Zn4HfMg (P6/mmm) by PET-OMAD-S (machine-learned potential) -> lowest optical phonon at the zone centre (negative if imaginary) 97.64 cm⁻¹
CV2 (P-3m1), uniaxially strained by +1% along [0001] by HSE12 -> volume 10.5 Å³/atom; vs observed: unstrained CV2 (Pbcn): volume 10.99 Å³/atom (diffraction)